{"formula": "CsMnFeCl₆", "sg": "P-31m", "xc": "DFT-PBEsol", "volume [Å³/atom]": 29.4}
{"formula": "TiSi₃NbC₅", "sg": "P3m1", "case": "uniaxial strain ∥ [0001]: +0.5%", "xc": "DFT-r2SCAN", "volume [Å³/atom]": 11.7}
{"formula": "Hf₂Nb₂Ge₃", "sg": "C2/m", "xc": "DFT-r2SCAN", "volume [Å³/atom]": 18.1}
{"formula": "Co₂NiSi₂", "sg": "R3m", "xc": "PET-OMat-S (machine-learned potential)", "volume [Å³/atom]": 10.9}
{"formula": "Hf₃CrN₄", "sg": "R-3m", "xc": "SevenNet-l3i5 (machine-learned potential)", "volume [Å³/atom]": 10.9}
{"formula": "calcium ferrite-type CaAl₂O₄", "sg": "Pnma", "case": "at a pressure of 16 GPa", "xc": "CHGNet 0.3.0 (machine-learned potential)", "volume [Å³/atom]": 9.0, "measured": "CaAl2O4 (P21/c) at ambient pressure: volume 12.73 Å³/atom (diffraction)"}
{"formula": "Al₆AsP₅", "sg": "Cm", "xc": "DFT-r2SCAN", "volume [Å³/atom]": 20.9}
{"formula": "GaAlN₂", "sg": "Cm", "case": "-0.75% isotropic strain within the (100) plane", "xc": "DFT-r2SCAN", "volume [Å³/atom]": 10.8}
{"formula": "SnGeBi4Te8", "sg": "Cm", "xc": "r2SCAN+D3(BJ)", "volume [Å³/atom]": 33.5}
{"formula": "VPt2S2Se4", "sg": "P-3m1", "case": "spins alternating (10-10) planes", "xc": "rev-vdW-DF2", "volume [Å³/atom]": 19.8}
{"formula": "FeRh2Al3", "sg": "P4/mmm", "xc": "MACE-MPA-0 (machine-learned potential)", "volume [Å³/atom]": 12.9}
{"formula": "Pt3Ni2GeSi4", "sg": "Amm2", "xc": "DFT-PBEsol", "volume [Å³/atom]": 14.4}
{"formula": "CrMo2Si2C5", "sg": "P3m1", "xc": "DFT-r2SCAN", "volume [Å³/atom]": 11.4}
{"formula": "Ta₃Cu₂", "sg": "I4/mmm", "xc": "EAM (force field)", "volume [Å³/atom]": 15.8}
{"formula": "rock-salt ScN", "sg": "Fm-3m", "case": "+0.75% biaxial strain in the (110) plane", "xc": "DFT-r2SCAN", "volume [Å³/atom]": 11.5, "measured": "unstrained ScN (Fm-3m): volume 11.39 Å³/atom (diffraction)"}
{"formula": "In₂AlAs₂Sb", "sg": "P-3m1", "case": "-0.5% isotropic strain within the (0001) plane", "xc": "DFT-PBEsol", "volume [Å³/atom]": 22.5}